First-principles data

## Hf4WC5 [R-3m, no. 166]
PBEsol results
ΔHf: -0.8 eV atom⁻¹

## hcp Ir, pressure: 15 GPa
r2SCAN results
unit-cell edge length a: 2.702 Å
length of lattice vector c: 4.379 Å
ρ_calc: 23.06 g/cc
mean nearest-neighbour distance: 2.688 Å
distance from iridium to the closest atom in its first coordination shell: 2.688 Å
distance from Ir to its farthest first-shell neighbor: 2.702 Å
observed: Ir (fcc, Fm-3m) at ambient pressure: density 22420 kg/m³ (290 K)

## Cd3Br4Cl2 [P-1, no. 2], biaxially strained by -3.6% in the (100) plane
r²SCAN+D3(BJ) results
volume per atom: 27 Å³/atom

## HfVO4 [Pc, no. 7], pressure: 7.5 GPa
optB88-vdW results
average DOS within approximately ±0.4 eV of the Fermi level: 0.321 states/eV per atom
spin polarization P close to the Fermi level: 97.82 %
highest spin magnetic moment among all atomic sites: 0.948 μB

## Bi2TeSe [P3m1, no. 156], biaxially strained by -1% in the (0001) plane
PBE+D3(BJ) results
strain energy per atom: 1.341 meV per atom
average in-plane stress (σxx + σyy)/2 (tensile > 0): -0.709 GPa

## RuNiSi [F-43m, no. 216]
PBE results
remark: without LO-TO splitting
ω_max(Γ): 280 cm⁻¹

## zinc-blende GaSb [F-43m], +3% biaxial strain in the (001) plane
PBEsol results
remark: without LO-TO splitting
ω_max(Γ): 212 cm⁻¹
observed: GaSb (F-43m): highest zone-centre phonon 226 cm⁻¹ (by Raman scattering, on a bulk sample)

## BaCaTi2O6 [P4/mmm, no. 123], +3.6% [110]/[001] shear strain
PBE results
remark: doubtful
orientationally averaged effective hole mass (harmonic average): 1.253 mₑ

## Sc2GaAlO6 [Cm]
MACE-MPA-0 (machine-learned potential) results
ΔHf: -3.0 eV atom⁻¹

## SrScSn2Si2 [Amm2, no. 38]
PBEsol results
ΔHf: -0.3 eV atom⁻¹

## GeSiO4 [I-4, no. 82], biaxially strained by +2.4% in the (110) plane
revTPSS results
remark: doubtful
orientationally averaged effective hole mass (harmonic average): 4.834 mₑ

## BaFCl [P4/nmm, no. 129], in the PbFCl lattice
r2SCAN results
mean nearest-neighbour distance: 2.742 Å
average distance from the Ba site to its 4 nearest neighbors: 2.564 Å